crystal & space group & case & functional & remark & calculated band gap [eV] & experimental value \\
\hline
Ni2Ge & P63/mmc & - & TPSS & - & 0.00 & - \\
Hf$_{2}$SSe$_{3}$ & P3m1, #156 & - & hybrid DFT (HSE06) & - & 1.09 & Hf2SSe3 (alloy, P-3m1): band gap = 1.35 eV (300 K, optical absorption edge) \\
HfWTi$_{2}$O$_{8}$ & Cmm2, #35 & - & hybrid DFT (HSE06) & - & 0.00 & - \\
SnSiO$_{4}$ & Cmmm, #65 & +2% equibiaxial strain in (001), other strain components zero & HSE06@PBE & - & 3.53 & - \\
LuScAl$_{2}$O$_{6}$ & I$\bar{4}$2m, #121 & keeping the LaScAl$_{2}$O$_{6}$ lattice & PBEsol0 & - & 5.29 & - \\
CdHgTe2 & P-6m2 & - & RPBE & - & 0.00 & - \\
B2 RhAl & Pm$\bar{3}$m, #221 & external pressure of 6 GPa & DFT-PBE & - & 0.00 & - \\
AlTaO$_{4}$ & P$\bar{4}$m2, #115 & keeping the ScTaO$_{4}$ lattice & GW (G0W0@PBEsol) & - & 4.26 & - \\
NaC & I4$_{1}$/acd, #142 & - & PBE0@PBE & - & 5.37 & - \\
In2NP & P-4m2 & - & DFT (LDA) & - & 0.00 & - \\
Co$_{3}$Pd$_{2}$ & I4/mmm, #139 & antiferromagnetic order between adjacent (100) planes & DFT (LDA) & - & 0.00 & - \\
BiInSe$_{2}$Te & - & two-dimensional structure & hybrid DFT (HSE06) & - & 0.23 & - \\
α-CaF$_{2}$ & - & - & DFT (r2SCAN) & - & 8.03 & band gap = 11.6 eV \\
TiNbSi$_{4}$ & I4/mmm, #139 & - & DFT-PBE & - & 0.00 & - \\
ZnV2O6 & C2 & +2.4% biaxial strain in the (001) plane, other dimensions held & PBE0 & doubtful: this method may have relaxed the cell to another structure than the given one & 4.74 & unstrained ZnV2O6 (C2/m): band gap = 2.09 eV (powder, diffuse reflectance) \\
Sr2NbTiO6 & P4/mmm & - & RPBE & - & 0.00 & - \\
InAlP$_{2}$ & R3m, #160 & keeping the GaAlP$_{2}$ lattice & revTPSS & - & 1.03 & Al0.5In0.5P (alloy, F-43m): smallest direct gap = 2.69 eV (film, 5 K) \\
GeSb$_{2}$S$_{2}$Te$_{2}$ & I$\bar{4}$m2, #119 & - & DFT-PBE & - & 0.00 & - \\
WMoO$_{6}$ & P4/mmm, #123 & - & DFT (r2SCAN) & - & 0.51 & - \\
SbNbS$_{4}$ & P$\bar{6}$m2, #187 & +2% (0001) biaxial strain & PBE+D3(BJ) & - & 0.00 & - \\
Cd5HgS3Se3 & Cm & +3% biaxial strain in the (001) plane & WC & - & 0.29 & - \\
CoCuSn$_{2}$ & P$\bar{3}$m1, #164 & - & DFT-PBEsol & - & 0.00 & - \\
NaMgAs & P4/nmm & at 2 GPa & GW (G0W0@LDA) & - & 1.89 & - \\
VSi$_{3}$ & Pm$\bar{3}$n, #223 & - & r2SCAN+rVV10 & - & 0.00 & - \\
MoSSe & - & sheet & HSE06@PBE & - & 1.96 & - \\
MnO$_{2}$ & P4$_{2}$nm, #102 & -1% (001) biaxial strain & DFT-PBE & - & 0.43 & unstrained MnO2 (P42/mnm): band gap = 0.26 eV (powder) \\
CdGa$_{2}$GeN$_{4}$ & I$\bar{4}$, #82 & +1.5% (001) biaxial strain & HSE06@PBE & - & 2.01 & - \\
VMoSe$_{2}$ & P$\bar{3}$m1, #164 & - & DFT-PBE & doubtful & 0.00 & - \\
RuCo$_{2}$Pt$_{2}$Si$_{10}$ & I4mm, #107 & external pressure of 12 GPa & DFT-PBE & - & 0.00 & - \\
monoclinic InSe & - & - & LDA (VWN) & - & 0.43 & InSe (phase not stated): band gap = 1.32 eV (0 K) \\
rutile MgF$_{2}$ & P4$_{2}$/mnm, #136 & +1% (001) biaxial strain & DFT-PBE & - & 6.78 & unstrained MgF2 (P42/mnm): band gap = 12.4 eV (reflectance) \\
Nb$_{2}$AsP & Pc, #7 & - & B3LYP & - & 0.00 & - \\